K2BrCl [P4/mmm] / PBE / theoretical band gap 4.63 eV
antifluorite Na2S [Fm-3m] / PBE0@PBE / theoretical band gap 4.17 eV
tetragonal AgCuI2 [No. 115] / HSE06 / theoretical band gap 2.45 eV
trigonal B2C2Mg [No. 164] / r2SCAN / theoretical band gap 2.43 eV
Ga2AlN3 [P3m1], -1% biaxial strain in the (0001) plane / B3LYP / theoretical band gap 4.19 eV [observed: Ga2AlN3 (alloy, P63mc): band gap = 4.09 eV (film, photoluminescence peak)]
tetragonal AsNaZn [No. 129], under biaxial strain of -2.25% in the (001) plane / HSE06@PBE / theoretical band gap 1.21 eV
PbBe2P2 [P-3m1] / optB88-vdW / theoretical band gap 0.00 eV
3C-CSi [No. 216], under biaxial strain of -0.5% in the (001) plane / PBE+D3(BJ) / theoretical band gap 1.53 eV [observed: unstrained CSi (3C, F-43m): band gap = 2.4 eV (indirect)]
zinc-blende GaSb [No. 216], at 4 gigapascals / LDA / theoretical band gap 0.43 eV [observed: GaSb (zinc-blende, F-43m) at ambient pressure: band gap = 0.68 eV (direct)]
BAl2As3 [P3m1] / HSE06@PBE / theoretical band gap 1.15 eV
zinc-blende SeZn [No. 216], at 1.5 gigapascals / PBEsol / theoretical band gap 1.32 eV [observed: SeZn (F-43m) at ambient pressure: band gap = 2.6 eV (300 K)]
beta-cristobalite O2Si [No. 122], under biaxial strain of +3% in the (001) plane / GLLB-SC / theoretical band gap 10.23 eV [observed: unstrained O2Si (phase not stated): band gap = 9.0 eV (300 K)]
tetragonal Al2CaSe4 [No. 82] / PBEsol / theoretical band gap 2.88 eV
cubic GeLiNi2 [No. 225], lattice parameters set to LiNi2Sn values / LDA / theoretical band gap 0.00 eV
ZB InP, under biaxial strain of +1.5% in the (111) plane / GW (G₀W₀@PBEsol) / theoretical band gap 0.91 eV [observed: unstrained InP (F-43m): band gap = 1.3 eV (300 K)]
wurtzite AlN [No. 186], at 4.5 gigapascals / r2SCAN / theoretical band gap 5.12 eV [observed: AlN (adamantine, P63mc) at ambient pressure: band gap = 6.2 eV (300 K)]
tetragonal B2NP [No. 122], under biaxial strain of +1% in the (110) plane / HSE06@PBE / theoretical band gap 3.31 eV
monoclinic N3Na [No. 12] / rSCAN / theoretical band gap 4.44 eV
antifluorite Li2Te / GW (G₀W₀@PBE) / theoretical band gap 3.78 eV
AlSb [F-43m], -3% biaxial strain in the (110) plane / PBE / theoretical band gap 0.71 eV [observed: unstrained AlSb (sphalerite, F-43m): band gap = 1.6 eV (298 K)]
trigonal ordered Mg0.5Zn0.5O [No. 156] / HSE06@PBE / theoretical band gap 3.59 eV [observed: Mg0.5Zn0.5O (alloy, P63mc): band gap = 4.5 eV (film)]
tetragonal KLiSe [No. 129] / WC / theoretical band gap 2.56 eV
Hf2RuC [P63/mmc], on the lattice of Ti2RuC / PBEsol / theoretical band gap 0.00 eV
zinc-blende BP / GW (G₀W₀@PBE) / theoretical band gap 1.94 eV [observed: band gap = 2.0 eV (300 K)]